Computed values

When V8W5 intermetallic (No. 166) is calculated with r2SCAN, the magnetization M is 0.00 μ_B/atom. We ran r2SCAN+U on Fe7 H4 O24 P6 (No. 2) and found that its magnetization M is 0.10 μ_B/atom. We ran r2SCAN on Zr4Ni7Ge6 (Im-3m) and found that its magnetization M is 0.20 μ_B/atom. When Fe2TiCl8 (iron titanium chloride) (No. 12) is calculated with r2SCAN+U+rVV10, the magnetization M is 0.00 μ_B/atom. When Fe3Co intermetallic (No. 12) is calculated with r2SCAN, the magnetization M is 2.45 μ_B/atom. Measurements on Fe0.75Co0.25 (alloy, Im-3m) find a saturation moment per atom of 2.45 μB (magnetization). When O8 Ru1 S2 Tl1 (No. 148) is calculated with r2SCAN, the magnetization M is 0.00 μ_B/atom. We ran r2SCAN on K6RhF12 (potassium rhodium fluoride) (No. 2) and found that its magnetization M is 0.16 μ_B/atom. We ran r2SCAN+U on Ba2CrO4 (barium chromium oxide) (No. 14) and found that its magnetization M is 0.00 μ_B/atom. We ran r2SCAN+U on Ni1 O6 Sb1 Sr2 (No. 12) and found that its magnetization M is 0.10 μ_B/atom. We ran r2SCAN on Nb2Fe5GaB2 (niobium iron gallium boride) (No. 127) and found that its magnetization M is 0.17 μ_B/atom. We ran r2SCAN on Ag4Cu3F10 (silver copper fluoride) (No. 139) and found that its magnetization M is 0.18 μ_B/atom. When ZrVFe intermetallic (No. 74) is calculated with r2SCAN, the magnetization M is 0.15 μ_B/atom. We ran r2SCAN on Ca2LaRu (Pnma) and found that its magnetization M is 0.08 μ_B/atom. We ran r2SCAN on Co2Ir6Ga (P42/mnm) and found that its magnetization M is 0.55 μ_B/atom. When Sc4MnGe8 (Pmm2) is calculated with r2SCAN, the magnetization M is 0.00 μ_B/atom. When K2YNb6Cl18 (R-3) is calculated with r2SCAN, the magnetization M is 0.04 μ_B/atom.